InGaN₂ in P4̄m2 was studied in r2SCAN meta-GGA, where its Debye temperature derived from elastic moduli equals 479.1 K. Within rev-vdW-DF2, Al₂Ga₂PAs₂Sb in Cm (remark: doubtful: it includes the strain energy of another functional's geometry) is found to have a mixing energy relative to Ga₄PAs₂Sb and Al₄PAs₂Sb in the Cm structure of 12.22 meV/atom. Within HSE06@PBE, a two-dimensional crystal of PbZrBr₆ in P312 (3 monolayers) is found to have a calculated lowest direct bandgap of 3.938 eV. Within r2SCAN meta-GGA, the (010) Pt₂GeSi surface in Pmc2₁ (18.2-Å-thick slab) is found to have an electronic density of states near the Fermi level (within about 0.2 eV) of 0.357 states/eV per atom. Within r2SCAN meta-GGA, L10 MnGa is found to have a magnetization M of 1.4 μ_B/atom. Within DFT-LDA, a two-dimensional crystal of Ga₆TeSe₅ (remark: doubtful) is found to have an electron affinity of 3.9 eV. A (110)-oriented slab of TiAu (ca. 7 Å thick) was studied in DFT-LDA (remark: doubtful), where its WF equals 3.9 eV. the (100) Mg₃Zn₂O₅ surface in C2/m (17.5-Å-thick slab) was studied in DFT (PBE), where its surface energy γ equals 2.3 J/m². FeB-type titanium monoboride was studied in DFT-LDA, where its electronic density of states near the Fermi level (within about 0.2 eV) equals 0.502 states/eV per atom. GaNbC₂ in P6₃mc was studied in PET-OMat-S+D3(BJ) (machine-learned potential), where its atomic volume equals 14 Å3/atom. VPtSe₂Te₂ in Cm was studied in PBE+D3(BJ), where its atomic volume equals 22 Å3/atom. the (110) thortveitite-type cadmium pyrovanadate surface (5.5-Å-thick slab) was studied in vdW-DF, where its calculated band gap equals 2.5 eV. The (100) surface of Te in Cmmm (4.5 Å film) was studied in r2SCAN meta-GGA (remark: doubtful), where its electronic density of states near the Fermi level (within about 0.2 eV) equals 0.939 states/eV per atom. Within DFT (PBE), a neutral O interstitial in Al in Fm-3m (27-atom cell) is found to have a largest displacement of a host atom of 0.140 angstrom. A neutral C interstitial in Lu2MnS4 in Fd-3m (28-atom cell, from the pure elements) was studied in DFT (PBE) (remark: doubtful: it includes the strain energy of another functional's geometry), where its defect formation enthalpy ΔH_f equals 3.9 eV. TiZrN2 in P4/mmm was studied in DFT (PBEsol), where its electronic density of states near the Fermi level (within about 0.4 eV) equals 0.412 states/eV per atom. A two-dimensional crystal of Sn₃Ge₅S₃Se₅ in Pm (1 ML) was studied in r2SCAN meta-GGA (remark: doubtful: it includes the strain energy of another functional's geometry), where its formation energy per atom equals -0.3 eV/atom. Within DFT (PBE), the (100) RbAuO₂ surface in Cmcm (7.1-Å-thick slab) is found to have a calculated band gap of 0.8 eV. Within DFT-LDA, Co2NiSi6 in Immm is found to have an a of 3.748 angstrom, a lattice parameter b of 5.300 angstrom, a c-axis length of 11.23 angstrom, a D_calc of 5.137 g/cm³, an average nearest-neighbor distance of 2.286 angstrom and a minimum nearest-neighbour distance of 2.280 angstrom. Cd₂PI in P3m1 was studied in PBE0@PBE, where its calculated band gap equals 1.5 eV. Within r2SCAN meta-GGA, ScAgSn in P6̄2m is found to have an electronic density of states near the Fermi level (within about 0.4 eV) of 0.240 states/eV per atom. the (110) TaWMo₂ surface in Fm3̄m (4.5-Å-thick slab) was studied in PET-OMat-S (machine-learned potential), where its surface energy γ equals 2.7 J/m². The As_{Te} defect in In₃GaTeSe₃ in P3m1 (1 out of 4) was studied in PBE+D3(BJ) (remark: doubtful: the moment doesn't fit the electron count, so bands are partly filled on this k-mesh), where its net spin magnetization integrated over the cell equals 0.555 μB and its largest local magnetic moment (spin contribution) equals 0.036 μB. Within DFT (PBE), the (101) tetragonal Ba-122 surface (7.6-Å-thick slab) is found to have a WF of 3.2 eV. Measurements on BaFe2As2 (122-type iron arsenide, I4/mmm) find a work function of 1.8 eV ((001) face, photoemission spectroscopy).